Computed values

Formula & Space group & Case & Method & Remark & Theoretical band gap [eV] & experimental value \\
\hline
rhombohedral Ca2GaO6Sb & R-3 & - & r2SCAN & - & 3.2 & - \\
hexagonal MoS2 & P-6m2 & - & rev-vdW-DF2 & - & 0.9 & - \\
Ba2ZnUO6 & Fm-3m & - & HSE06 & - & 3.7 & - \\
Ca3Rh2Bi3 & Cmcm & - & r2SCAN & - & 0.0 & - \\
tetragonal CuInSe4Sn & I-4 & - & DD-r2SCANH with spin-orbit coupling & - & 1.2 & CuInSe4Sn (tetragonal): band gap 0.71 eV \\
weberite-type Dy3O7Ta & C2221 & - & HSE06 & 4f levels left out & 5.1 & - \\
rhombohedral NbO64Sr24V15 & R3m & - & HSE06 & - & 5.3 & - \\
monoclinic C2Pr2S & C2/c & - & HSE06 & 4f levels left out & 0.0 & - \\
Ga7BSe20 & Cm & - & G0W0 with spin-orbit coupling & - & 1.9 & - \\
Ca3SbBO3 & P63/mmc & start: r²SCAN & GW (G0W0 from r2SCAN) & - & 3.6 & - \\
2H-Se2Ta & P63/mmc & - & optB88-vdW & - & 0.0 & band gap 0 eV (a metal, no gap) \\
orthorhombic Mo7O48PoSc16 & Fmmm & - & r2SCANh & - & 2.6 & - \\